Calculated properties

Q: What does rev-vdW-DF2 give for SbGaSe2Te (Cm)?
A: The density of electronic states g(E) within roughly 0.2 eV on either side of the Fermi level is 0.185 states/eV per atom.

Q: What does HSE06@PBE give for a nanosheet of trigonal WSSe (No. 164) (4L)?
A: The calculated E$_{g}$ is 1.44 eV.
Experiment gives WSSe (P3m1) an optical gap of 1.84 eV (film, 1 layer, photoluminescence band centre).

Q: What does DFT-PBEsol give for cubic Sn$_{5}$Si$_{3}$ (No. 215)?
A: The cell volume per atom is 29.0 Å^3/atom.

Task: estimate the DFT-PBEsol result for a neutral Ti vacancy in B2 TiRu (Pm-3m) (32-atom cell).
Answer: density of electronic states g(E) within roughly 0.4 eV on either side of the Fermi level 0.382 states/eV per atom

Task: estimate the SevenNet-0 (machine-learned potential) result for a neutral Li interstitial in CuAu-ordered InAlAs2 (P-4m2) (32-atom cell, from the pure elements).
Answer: formation enthalpy -0.49 eV

Q: What does DFT-r2SCAN give for the (11-20) rhombohedral NaNbO$_{3}$ surface (No. 161) (11.0 Å thick layer)?
A: The E$_{vac}$ − E$_{VBM}$ is 6.79 eV.

Task: estimate the RPBE result for the (010) monoclinic PtPdGeSi surface (No. 11) (7.2 Å thick layer).
Answer: work function φ 4.47 eV

Q: What does non-SCC DFTB (tight binding) give for α-cristobalite SiO$_{2}$?
A: The cell volume per atom is 13.5 Å^3/atom.
Experimentally, it has a volume of 14.40 Å³/atom (338 K, diffraction).